Crystal & Space group & Theory & Remark & Formation energy per atom [eV atom⁻¹] & measured \\
\hline
Ga4AlP2As3 & Imm2 & PET-MAD-S 1.6 (machine-learned potential) & - & -0.51 & - \\
Sn$_2$MnTe$_2$F$_2$ & No. 115 & DFT (r2SCAN) & - & -1.14 & - \\
SrPtO$_3$ & No. 182 & DFT (LDA) & doubtful: it includes the strain energy of another functional's geometry & -1.88 & - \\
PbTa7O9 & P4/mmm & DFT (r2SCAN) & - & -2.21 & - \\
TiSn$_2$NbSe$_3$S$_5$ & No. 6 & rev-vdW-DF2 & - & -0.76 & - \\
TiMnPdCd & No. 47 & optB88-vdW & doubtful: it includes the strain energy of another functional's geometry & -0.11 & - \\
A15 Nb3Sn & Pm-3n & DFT (r2SCAN) & - & -0.22 & NbSn0.3333 (alloy, Pm-3n): formation enthalpy = -21.59 kJ/mol (298 K, Knudsen effusion mass spectrometry at high temperature) \\
Mg$_2$SnTe$_4$ & No. 121 & DFT (r2SCAN) & - & -0.65 & - \\
Sr$_3$MnO & No. 221 & hybrid DFT (HSE06) & doubtful: it includes the strain energy of another functional's geometry & -0.96 & - \\
TiW$_3$C$_2$N$_2$ & No. 156 & hybrid DFT (HSE06) & - & -0.35 & - \\
Bi$_2$S$_2$Se & No. 166 & DFT (r2SCAN) & doubtful: it includes the strain energy of another functional's geometry & -0.39 & - \\
SrAuIn2Ge & I4mm & hybrid DFT (HSE06) & doubtful: it includes the strain energy of another functional's geometry & -0.50 & - \\